- GaAlBi2 (I-42d): PET-OMat-S (machine-learned potential) c44 27.00 GPa, polycrystalline Poisson's ratio ν (Hill average) 0.253, longitudinal wave speed c_L in a polycrystal 3.160 km s⁻¹, speed of sound (shear waves, polycrystal) 1.816 km s⁻¹, Debye temperature (elastic) 185.8 K
- CsBe4P3 (P4/mmm), -1% uniaxial strain along [100]: GAM (remark: doubtful) average high-frequency dielectric constant 9.026, n_avg (long-wavelength limit, mean over directions) 3.004
- LiMgHgSb (F-43m): WC incompressibility 48 GPa
- SrAgO2 (C2/m), +2.4% uniaxial strain along [001], other dimensions held: DFT-r2SCAN mean NN distance 2.178 Å, shortest bond length from Ag to its first coordination sphere 2.057 Å, largest Ag–ligand distance in the first coordination shell 2.098 Å
- Al5NAs4 (Imm2): DFT-HSE06 V/N 20 Å^3/atom
- Pb3Sn2SeTe4 (R-3m): DFT-PBEsol computed band gap E_g 0.2 eV
- In5AsSb4 (R3m), on the lattice of Ga5AsSb4: HSEsol+SOC (remark: doubtful: the gap is so narrow that the bands may be crossed or inverted) computed band gap E_g 0.1 eV
- Ti5In (P-62m), -0.5% biaxial strain in the (0001) plane: MGGAC near-Fermi-level density of states (DOS, window half-width ≈ 0.2 eV) 0.717 states/eV per atom
- hcp gold, -0.5% uniaxial strain along [11-20]: DFT-r2SCAN V/N 18 Å^3/atom [experiment: unstrained Au (P63/mmc): volume = 17.77 Å³/atom (diffraction)]
- RbBrF2 (R-3m), -1.5% biaxial strain in the (0001) plane: vdW-DF3-opt1 lowest q = 0 optical phonon frequency ν_opt (minus sign if imaginary) 77.18 1/cm
- HfSn2 (Cmcm), -2.25% biaxial strain in the (001) plane: MACE-MPA-0 (machine-learned potential) lowest q = 0 optical phonon frequency ν_opt (minus sign if imaginary) 62.36 1/cm
- ZnMoN2 (P63/mmc): DFT-r2SCAN reciprocal of the direction-averaged inverse hole effective mass 0.795 m0
- SnPbHf2O6 (R3m): TASK average electron effective mass 0.42 m0
- InGa3P3Sb (P3m1), +0.8% biaxial strain in the (11-20) plane: optPBE-vdW energy relative to the unstrained structure 1.058 meV/atom, mean biaxial stress (tension positive) 0.943 GPa
- KNaTiF6 (P312), +1% biaxial strain in the (10-10) plane: DFT-r2SCAN static dielectric constant ε_0 5
- InGaAlSb3 (C2221): PET-OMAD-S+D3(BJ) (machine-learned potential) V/N 30 Å^3/atom
- Ta2ZnAl (Amm2), +3% biaxial strain in the (001) plane, other dimensions held: DFT-HSE06 near-Fermi-level density of states (DOS, window half-width ≈ 0.2 eV) 0.359 states/eV per atom, mean carrier speed at the Fermi energy 4.671 10⁵ m/s, energy relative to the unstrained structure 36.94 meV/atom, mean biaxial stress (tension positive) 11.22 GPa
- Ga2Al3As5 (Cm): SevenNet-0 (machine-learned potential) incompressibility 64 GPa
- Be4SeTe3 (P-4m2): DFT-PBEsol c13 43.20 GPa, c33 104.4 GPa, c44 52.84 GPa, polycrystalline Poisson's ratio ν (Hill average) 0.226, longitudinal wave speed c_L in a polycrystal 4.939 km s⁻¹, speed of sound (shear waves, polycrystal) 2.939 km s⁻¹
- CsRbAuBi (Ama2): DFT-r2SCAN (remark: without LO-TO splitting) maximum zone-center phonon frequency (no LO-TO splitting) 146 1/cm
- GaAlB2P4 (Amm2), -1% biaxial strain in the (001) plane: PET-MAD-S 1.6 (machine-learned potential) energy relative to the unstrained structure 2.092 meV/atom, mean biaxial stress (tension positive) -2.170 GPa
- Hf3STe3Se2 (P1): HISS (remark: doubtful) computed band gap E_g 0.8 eV
- LuScTi4Co6 (I4/mmm), at 2.5 GPa: DFT-PBEsol near-Fermi-level density of states (DOS, window half-width ≈ 0.4 eV) 0.940 states/eV per atom, degree of spin polarisation around E_F -0.95 %, maximum local spin moment 0.193 Bohr magnetons
- BaSnF6 (barium hexafluorostannate) (R-3m), -1% uniaxial strain along [11-20]: DFT-PBEsol static dielectric constant ε_0 10